DFT results

We ran PBEsol0 on Se substituting for O in ferroelectric LiTaO3 (R3c) (1 in 24) and found that its calculated widest DOS gap near the Fermi level EF is 3.723 eV and its calculated HOMO-LUMO gap is 3.723 eV. When undoped LiTaO3 (R3c) is measured, the band gap is 4.7 eV.
We ran vdW-DF-C09 on HgSrAs2O7 (P-1) and found that its calculated widest DOS gap near the Fermi level EF is 1.747 eV and its calculated HOMO-LUMO gap is 1.747 eV.
We ran HSE on the neutral Vac_Si defect in Sn2GeSiO8 (P2/m) (48-atom supercell) and found that its calculated widest DOS gap near the Fermi level EF is 1.671 eV, its M_tot per cell is 4 μ_B and its highest spin moment of any atom is 0.660 μ_B.
We ran HSE on the neutral Sn_Si defect (site 5 of 7) in SnGe4Si7 (P3m1) (36-atom supercell) and found that its calculated widest DOS gap near the Fermi level EF is 0.331 eV and its calculated HOMO-LUMO gap is 0.331 eV.
We ran HSE on a neutral Li vacancy in RbLiCdS2 (I-4m2) (25-atom cell) and found that its calculated widest DOS gap near the Fermi level EF is 3.040 eV and its calculated HOMO-LUMO gap is 0.000 eV.
We ran PBEsol+D3 on Ge substituting for Sb in Al2PSb (I-42d) (1 in 10) and found that its calculated widest DOS gap near the Fermi level EF is 1.074 eV and its calculated HOMO-LUMO gap is 0.000 eV.
When Cd2OS (Cm) is calculated with r²SCAN0, the calculated widest DOS gap near the Fermi level EF is 2.149 eV and the calculated HOMO-LUMO gap is 2.149 eV.
When the neutral Li_i defect in InPt2Hf2Sb (Fdd2) (24-atom supercell) is calculated with HSE, the calculated widest DOS gap near the Fermi level EF is 1.147 eV and the calculated HOMO-LUMO gap is 0.000 eV.
We ran B1WC on a neutral Fe interstitial in Rb2MgFeH6 (P-3m1) (60-atom cell) and found that its calculated widest DOS gap near the Fermi level EF is 1.239 eV, its M_tot per cell is 3.992 μ_B and its highest spin moment of any atom is 2.768 μ_B.
We ran r²SCANh on the Bi_Te defect in TlHgKTe (F-43m) (sublattice concentration 1/8) (remark: doubtful: the k-mesh, or the interpolation on it, may be too coarse) and found that its calculated widest DOS gap near the Fermi level EF is 0.811 eV.
When the P_Ge defect (site 2 of 7) in Sn2Si5Ge7 (P1) (sublattice concentration 1/14) is calculated with GGA-PBEsol, the calculated widest DOS gap near the Fermi level EF is 0.203 eV and the calculated HOMO-LUMO gap is 0.000 eV.
When MoLi2NaF6 (R-3) is calculated with HSE, the calculated widest DOS gap near the Fermi level EF is 4.541 eV, the calculated HOMO-LUMO gap is 4.541 eV and the highest spin moment of any atom is 2.008 μ_B.
When the Ti_Sn defect (site 1 of 2) in SnS2 (R-3m) (sublattice concentration 1/12) is calculated with HSE, the calculated widest DOS gap near the Fermi level EF is 1.387 eV and the calculated HOMO-LUMO gap is 1.387 eV. In the lab, undoped SnS2 (hexagonal, P-3m1) shows a band gap of 2.3 eV.
We ran HSE on Hg3AsS4Cl (P63mc) and found that its calculated widest DOS gap near the Fermi level EF is 2.523 eV and its calculated HOMO-LUMO gap is 2.523 eV. As measured, Hg3AsS4Cl (P63mc) has an optical gap of 2.41 eV (taken as an indirect gap, at room temperature, from a Tauc plot of absorption, on a single crystal).
We ran r²SCAN on Na substituting for Sr in Sr2VPO7 (Cm) (1 in 6) and found that its calculated widest DOS gap near the Fermi level EF is 3.756 eV and its calculated HOMO-LUMO gap is 0.000 eV.
When PtTl2Cl6 (Fm-3m) is calculated with HSE, the calculated widest DOS gap near the Fermi level EF is 3.033 eV and the calculated HOMO-LUMO gap is 3.033 eV.
When HgAcO6I (P312) is calculated with LAK, the calculated widest DOS gap near the Fermi level EF is 2.130 eV and the calculated HOMO-LUMO gap is 2.130 eV.
When Rb substituting for K in CsKZnSn (Amm2) (1 in 8) is calculated with HSE, the calculated widest DOS gap near the Fermi level EF is 0.716 eV and the calculated HOMO-LUMO gap is 0.716 eV.
When Sn substituting for Ga (site 2 of 2) in Ga3Al4BN8 (Cm) (1 in 12) is calculated with HSE12, the calculated widest DOS gap near the Fermi level EF is 2.849 eV, the calculated HOMO-LUMO gap is 1.165 eV, the M_tot per cell is 1 μ_B and the highest spin moment of any atom is 0.112 μ_B.
When wurtz-stannite Cu2MgSiSe4 is calculated with HSE, the calculated widest DOS gap near the Fermi level EF is 2.113 eV and the calculated HOMO-LUMO gap is 2.113 eV.
We ran HSE on the P_O defect (site 1 of 3) in a sheet of SnI2O6F2 (sublattice concentration 1/18) and found that its calculated widest DOS gap near the Fermi level EF is 2.759 eV, its calculated HOMO-LUMO gap is 2.759 eV, its M_tot per cell is 1 μ_B and its highest spin moment of any atom is 0.575 μ_B.
We ran AM05 on the neutral S_Te defect in Ge2TeS2 (Cc) (30-atom supercell) and found that its calculated widest DOS gap near the Fermi level EF is 1.505 eV and its calculated HOMO-LUMO gap is 1.505 eV.
When the neutral Te_i defect in Bi2Ba2O2Te3 (C2/m) (27-atom supercell) is calculated with DD-r²SCANH, the calculated widest DOS gap near the Fermi level EF is 1.137 eV and the calculated HOMO-LUMO gap is 1.137 eV.
We ran HSE on a neutral Se-on-Si antisite in Ba2SiSe5 (Cm) (32-atom cell) (remark: doubtful: the cell, or its vacuum, may be too small for this result) and found that its calculated widest DOS gap near the Fermi level EF is 0.233 eV and its calculated HOMO-LUMO gap is 0.233 eV.